With r2SCAN meta-GGA, we obtain for Fe2MnGe3 [Cmmm, orthorhombic] a density of 7.24 g/cm³, an energy above competing phases of 52 meV/atom, a cohesive energy of 4.07 eV/atom and a states at Fermi level of 0.43 per eV per atom.
Calculations on NiAs-type PbPt with r2SCAN meta-GGA yield a calculated band gap of 0.00 eV.
With r2SCAN meta-GGA, we obtain for stannite-type InZn2CuSe4 an electronic permittivity by r2SCAN of 8.04.
Calculations on AlTeI [Pnma, orthorhombic] with HSE06 hybrid DFT yield a calculated least direct gap of 3.02 eV and a calculated band gap with spin-orbit coupling of 2.75 eV.
With r2SCAN+rVV10, we obtain for zinc-blende indium phosphide(110) [F-43m, cubic] a semilocal electron affinity of 4.14 eV and a semilocal ionisation energy of 5.36 eV. Experimentally, it has an electron affinity of 4.4 eV ((110) face, derived from the photoelectric threshold) and an ionisation energy of 5.68 eV (single crystal, (110) face, photoelectric threshold).
Calculations on InNaGeSe4 [I-4, tetragonal] with r2SCAN+rVV10 yield a depth of the self-trapped hole's level of 0.63 eV and a hole self-trapping energy of 0.21 eV.
Calculations on Th4Ce3O14 [C2/m, monoclinic] with derived from HSE06, and from the study of self-trapping (r2SCAN, with the carrier's self-interaction removed) yield a calculated band gap less the depth of the self-trapped hole's level of 2.59 eV.
Calculations on Ru_Pd in tetragonal palladium sulfide with r2SCAN, against HSE06's band edges yield a defect's donor level, below the conduction-band bottom of 0.23 eV and a defect's deepest level, from the nearer band edge of 0.23 eV.